Calculations on Mg2Si in Fm-3m with LDA yield a longitudinal speed of sound in a polycrystal of 7.749 km/s, a transverse speed of sound in a polycrystal of 4.913 km/s and an elastic Debye temperature of 585.0 K. As measured, Mg2Si (Fm-3m) has a Debye temperature of 578 K (from elastic constants, from measured elastic constants). Calculations on YTaW4 in F-43m with MACE-MPA-0 (machine-learned potential) yield a longitudinal speed of sound in a polycrystal of 4.620 km/s, a transverse speed of sound in a polycrystal of 2.192 km/s and an elastic Debye temperature of 276.6 K. With LDA, we obtain for cubic BaTiO3 in Pm-3m a longitudinal speed of sound in a polycrystal of 7.577 km/s, a transverse speed of sound in a polycrystal of 4.454 km/s and an elastic Debye temperature of 636.9 K. Experiment gives BaTiO3 (P4mm) a longitudinal speed of sound of 5.5 km/s and a transverse speed of sound of 3.03 km/s (density 5.5 g/cm3). With SevenNet-0 (machine-learned potential), we obtain for trigonal In6SbAs2P3 in P31m, no. 157 a longitudinal speed of sound in a polycrystal of 3.720 km/s, a transverse speed of sound in a polycrystal of 1.904 km/s and an elastic Debye temperature of 206.9 K.